Computed values

SeO2 (P4_2/mbc), -3% biaxial strain in the (001) plane, other dimensions held; HSE06+D3(BJ) (remark: without LO-TO splitting); highest optical phonon frequency at Γ 974 1/cm
AgSnSb (P3m1); HSE (remark: doubtful: it includes the strain energy of another functional's geometry); formation energy per atom 0.16 eV per atom
HfZr2Ag (P4/mmm); HISS; mean atomic volume 21.7 A^3/atom
Ti3VC2As2 (P3m1); r2SCAN+D3(BJ)+SOC; formation energy per atom -0.99 eV per atom
rhombohedral graphite (C) (R-3m), +1% uniaxial strain along [11-20]; rVV10; mean atomic volume 9.0 A^3/atom; vs lab value: unstrained C (R-3m): volume 8.74 Å³/atom (diffraction)
Na6OTe2 (Fm-3m); LAK; formation energy per atom -1.11 eV per atom
MgZn3O4 (P-43m); SCAN (remark: doubtful: it includes the strain energy of another functional's geometry); formation energy per atom -1.98 eV per atom
GaCl2I (C2/m), at 6 GPa; PET-OMat-S+D3(BJ) (machine-learned potential); lowest optical phonon frequency at Γ (imaginary shown as negative) -39.47 1/cm
Ti2WAl5 (Pmmm); MACE-MPA-0 (machine-learned potential) (remark: without LO-TO splitting); highest optical phonon frequency at Γ 326 1/cm
Ca6Mg2O (Fm-3m); DFT-LDA (remark: without LO-TO splitting); highest optical phonon frequency at Γ 261 1/cm
OsPt4 (I4/m); HSE; elastic stiffness constant C33 456.1 GPa; elastic stiffness constant C44 171.1 GPa; Poisson's ratio (Hill) 0.307; longitudinal sound velocity v_l (polycrystalline) 4.796 km s⁻¹; polycrystalline shear wave velocity 2.533 km s⁻¹; Debye temperature (elastic) 343.5 K
Mn2P (I4/mcm), +3.6% shear strain between [001] and [110]; HSE; average DOS within approximately ±0.2 eV of the Fermi level 0.559 states/eV per atom; strain energy 1.328 meV per atom; shear stress τ 4.341 GPa